TiRu2IrO8 (titanium ruthenium iridium oxide) (space group Cmm2)
functional: GGA-PBE
computed band gap: 0.0 eV

β-MoTe2, uniaxial [010] strain of -0.5%
functional: rev-vdW-DF2
computed band gap: 0.0 eV
experiment: MoTe2 (P21/m): band gap = 0.01 eV (film, 1 layer, Arrhenius fit of resistance near charge neutrality)

bcc Fe (space group Im-3m), (001) plane strained biaxially by +2%
functional: DFT-LDA
volume: 11 Å³/atom
experiment: unstrained Fe (Im-3m): volume = 11.73 Å³/atom (diffraction)

β-Si3N4, (10-10) plane strained biaxially by +2%
functional: HSE06@PBE
computed smallest direct gap: 5.736 eV
experiment: unstrained Si3N4 (c (cubic), Fd-3m): band gap = 4.8 eV

cubic WO3, uniaxial [001] strain of +1.6%, laterally clamped
functional: WC
remark: without LO-TO splitting
highest zone-center phonon frequency: 594 cm-1

YN (yttrium nitride) (space group Fm-3m), fixed ScN cell
functional: GGA-PBE
remark: doubtful
density of states within about 0.2 eV of the Fermi level: 0.044 states/eV per atom

Cr2HfZrN4 (chromium hafnium zirconium nitride) (space group Cmmm)
functional: HSEsol
computed band gap: 0.0 eV

Ta2NbVO10 (tantalum niobium vanadium oxide) (space group Pm), uniaxial [001] strain of +1.5%, laterally clamped
functional: GGA-PBE
computed smallest direct gap: 1.626 eV

CdCuAsBr, two-dimensional crystal, fixed CuZnAsBr cell
functional: PBEsol+SOC
work function: 5.0 eV

Mg2SSe (space group Cm)
functional: SevenNet-0 (machine-learned potential)
volume: 25 Å³/atom

ZrTi3Si4 (zirconium titanium silicide) (space group P2_1/m)
functional: GGA-PBEsol
volume: 15 Å³/atom

ZrGeO4 (space group Cmmm)
functional: HSE
computed band gap: 3.1 eV